First-principles data

With PBEsol+D3, we obtain for Bi1 Si1 Te3 [No. 162] a calculated band gap of 0.24 eV. As measured, Bi1 Si1 Te3 (R-3) has a band gap of 0.25 eV (infrared absorption edge).